Formula, Symmetry, Case, experimental value, Functional, Remark, Result
GaAl6As6Sb, Cm, -, -, HSE06, -, calculated widest gap in the density of states around EF 1.770 eV; calculated HOMO-LUMO gap 1.770 eV
CdI2-type SiS2, P-3m1, "Se replacing S (Se(S)), dopant: Se, 3.12%", -, M11, -, calculated widest gap in the density of states around EF 6.420 eV; calculated HOMO-LUMO gap 6.420 eV
Cs2PdH2, I4/mmm, "neutral vacant Pd site (Vac(Pd)), cell size N_atoms = 25", -, HSE06, -, calculated widest gap in the density of states around EF 2.222 eV; calculated HOMO-LUMO gap 2.222 eV
Cr2Ag2SbS6, C2/m, -, -, HISS, -, calculated widest gap in the density of states around EF 0.696 eV; calculated HOMO-LUMO gap 0.696 eV; largest atomic spin magnetic moment 2.929 μ_B
Pb7S3SeTe3, Cm, "Li replacing Pb (Li(Pb)) (site 4 of 7), site fraction 1/21", -, HSE06, -, calculated widest gap in the density of states around EF 0.802 eV; calculated HOMO-LUMO gap 0.000 eV
ordered In0.125Ga0.875P0.25As0.75, Cmm2, -, -, HLE17, -, calculated widest gap in the density of states around EF 0.718 eV; calculated HOMO-LUMO gap 0.718 eV
ordered In0.5Ga0.5Se0.25Te0.75, P3m1, "Cd replacing In (Cd(In)) (site 1 of 2), site fraction 1/8", -, r²SCAN0, -, calculated widest gap in the density of states around EF 0.880 eV; calculated HOMO-LUMO gap 0.000 eV
LiAgPb2Cl6, R3, "S replacing Cl (S(Cl)) (site 2 of 2), site fraction 1/18", -, PBEsol, -, calculated widest gap in the density of states around EF 2.743 eV; calculated HOMO-LUMO gap 0.052 eV
fluorite NpO2, -, "Ta replacing Np (Ta(Np)), site fraction 1/8", "NpO2 (Fm-3m): band gap = 2.85 eV (film, 295 K, optical absorption)", HSE06, -, calculated widest gap in the density of states around EF 2.046 eV; calculated HOMO-LUMO gap 0.236 eV; M_tot per cell 22 μ_B; largest atomic spin magnetic moment 3.201 μ_B
SnClBr, Pnma, "neutral Cl self-interstitial (Cl(i)), cell size N_atoms = 24", -, HSE06, doubtful, calculated widest gap in the density of states around EF 1.598 eV; M_tot per cell 0.000 μ_B; largest atomic spin magnetic moment 0.000 μ_B
ordered Sr0.5Ca0.5PbTe2, P2/m, -, -, r2SCAN, -, calculated widest gap in the density of states around EF 1.901 eV; calculated HOMO-LUMO gap 1.901 eV
Sb2S3, -, ultrathin sheet, -, HSE06, -, calculated widest gap in the density of states around EF 1.599 eV; calculated HOMO-LUMO gap 1.599 eV
In4P3As, P-4m2, -, -, r²SCANh, -, calculated widest gap in the density of states around EF 1.221 eV; calculated HOMO-LUMO gap 1.221 eV
PdTeO3, P2_1/m, "H replacing O (H(O)) (3-fold site), site fraction 1/18", -, r2SCAN, -, calculated widest gap in the density of states around EF 0.559 eV; calculated HOMO-LUMO gap 0.559 eV
ZnSiO3 ilmenite, -, "Mg replacing Zn (Mg(Zn)), site fraction 1/14", -, DD-RSH-CAM, -, calculated widest gap in the density of states around EF 7.956 eV; calculated HOMO-LUMO gap 7.956 eV
Mg2SeTe, P4/mmm, "Sb substituting for Se, 6.25% Sb", -, HSE06, -, calculated widest gap in the density of states around EF 0.673 eV; calculated HOMO-LUMO gap 0.673 eV; M_tot per cell 1 μ_B; largest atomic spin magnetic moment 0.408 μ_B